Simulation summary

Al2Ti in P63/mmc by DFT-PBEsol => cell volume per atom 15.7 Å3/atom; vs expt.: Al2Ti (Cmmm): volume = 16.09 Å³/atom (diffraction)
TiF2 in R3m by r2SCAN+D3(BJ) => cell volume per atom 11.4 Å3/atom; vs expt.: TiF2 (Fm-3m): volume = 11.42 Å³/atom (diffraction)
TaAlPb2O6 in Fm-3m, at a pressure of 4.5 GPa by DFT-PBEsol => cell volume per atom 11.7 Å3/atom
In4GaAs2Sb3 in R3m by DFT-PBEsol => cell volume per atom 30.8 Å3/atom
Ir2TiGa in Fm-3m by DFT-r2SCAN => cell volume per atom 14.4 Å3/atom
ZnNaK2F6 in Fm-3m by rMS-RPBEl => cell volume per atom 15.8 Å3/atom
NiSn2 in Fm-3m by OFR2 => cell volume per atom 19.8 Å3/atom
CsCl-type AlFe by rSCAN => cell volume per atom 11.6 Å3/atom; vs expt.: volume = 12.32 Å³/atom (diffraction)